Calculated properties

We ran HSE06 on TiSrN2 (P4/nmm) and found that its theoretical smallest direct gap is 1.920 eV. Experimentally, TiSrN2 (P4/nmm) has a band gap of 1.63 eV (polycrystal, optical absorption edge).
We ran PBEsol on Rb2PdF5 (P4/mmm) and found that its theoretical band gap is 0.00 eV.
We ran PET-MAD-S 1.6 (machine-learned potential) on Tl6Si5 (R-3c) and found that its arithmetic mean of the Voigt and Reuss shear moduli is 15.72 GPa, its Hill-averaged Young's modulus is 42.37 GPa, its C11 is 64.78 GPa, its C12 is 35.63 GPa, its C13 is 35.37 GPa and its C33 is 74.90 GPa.
When Ba2Se2S (Cmc21) is calculated with r2SCAN (remark: doubtful), the orientationally averaged effective hole mass (harmonic average) is 0.684 mₑ.
When LiKO (F-43m) is calculated with MACE-MPA-0+D3(BJ) (machine-learned potential) (remark: without LO-TO splitting), the maximum zone-center phonon frequency (no LO-TO splitting) is 306 cm-1.
When ordered CdSn0.5Ge0.5N2 (I-4) (with the lattice vectors of Zn2SnGeN4) is calculated with r2SCAN (remark: doubtful), the average electronic part of the relative permittivity is 6.400 and the n_∞ (orientational average) is 2.530.
We ran vdW-DF-cx on NaPbIrH6 (F-43m) and found that its conduction-band effective mass is 0.48 mₑ.
We ran HSE06 on Fe4RuTa (F-43m) and found that its DOS within ~0.2 eV of E_F is 0.319 states/eV per atom, its spin polarization ratio near the Fermi energy is -0.36 % and its highest spin magnetic moment among all atomic sites is 3.131 μ_B.
We ran rigid-ion Morse (force field) on germanium dioxide (I41/amd) and found that its volume is 10.2 Å³ per atom. As measured, GeO2 (P42/mnm) has a volume of 9.22 Å³/atom (diffraction).
When CsNaMg2Sb2 (P-3m1) is calculated with PBEsol, the C13 is 9.96 GPa, the C33 is 35.35 GPa, the C44 is 13.93 GPa, the Poisson's ratio from the Hill-averaged bulk and shear moduli is 0.232, the polycrystalline longitudinal elastic wave velocity v_l is 3.401 km s⁻¹ and the v_t (polycrystal) is 2.009 km s⁻¹.
We ran PBEsol on AlW2RuN4 (P3m1) and found that its volume is 11.2 Å³ per atom.
We ran r2SCAN on palmierite-type Nb2Ba3O8 ((0001) in-plane biaxial strain of -2.4%) (remark: without LO-TO splitting) and found that its maximum zone-center phonon frequency (no LO-TO splitting) is 862 cm-1.
We ran r2SCAN on ZnSr3O4 (I-42m) and found that its conduction-band effective mass is 0.41 mₑ.
We ran MACE-MPA-0 (machine-learned potential) on KY2NbO6 (C2/m) and found that its K_0 is 97 GPa.
When VIr3 (P63/mmc) is calculated with BLYP, the DOS within ~0.2 eV of E_F is 0.427 states/eV per atom.
When ZnOsCs2C6N6 (Fm-3m) is calculated with HSE06, the strong optical absorption onset E_onset at 10 μm⁻¹ is 5.728 eV, the optical reflectivity at a wavelength of 589 nm is 7.846 %, the real refractive index (589 nm) is 1.778, the 589 nm extinction coefficient is 0.000, the real refractive index (193 nm) is 1.637 and the 193 nm extinction coefficient is 0.722.
When Al7GaP3As4Sb (Pm) is calculated with LAK (remark: doubtful: it includes the strain energy of another functional's geometry), the formation energy per atom is -0.55 eV/atom.
We ran r2SCAN+rVV10 on Al2Zn3 (I4/mmm) and found that its DOS within ~0.2 eV of E_F is 0.262 states/eV per atom.
We ran r2SCAN on MgLaAg2Hg2 (P-3m1) and found that its volume is 23.2 Å³ per atom.
We ran r2SCAN on BaFCl (P-6m2) and found that its min. optical phonon freq. at Γ (imag. as negative) is 97.63 cm-1, its average lattice thermal conductivity at 300 K is 2.055 W/m-K, its c-axis component of the lattice thermal conductivity tensor at 300 K is 1.556 W/m-K and its orientation-averaged phonon thermal conductivity at 300 K for isotopically pure material is 2.061 W/m-K.
We ran PET-MAD-S 1.6 (machine-learned potential) on LiKGeF6 (P312) and found that its formation energy per atom is -3.00 eV/atom.
We ran HSE06 on Ru7Mo (Fmm2) and found that its theoretical band gap is 0.00 eV.
We ran BEEF-vdW on ordered Ba0.5Ca0.5AgSn (C2) and found that its volume is 28.9 Å³ per atom.
When Fe3Ni2 (I4/mmm) is calculated with PET-OMat-S (machine-learned potential), the maximum zone-centre vibrational frequency of the computational cell is 297.5 cm-1.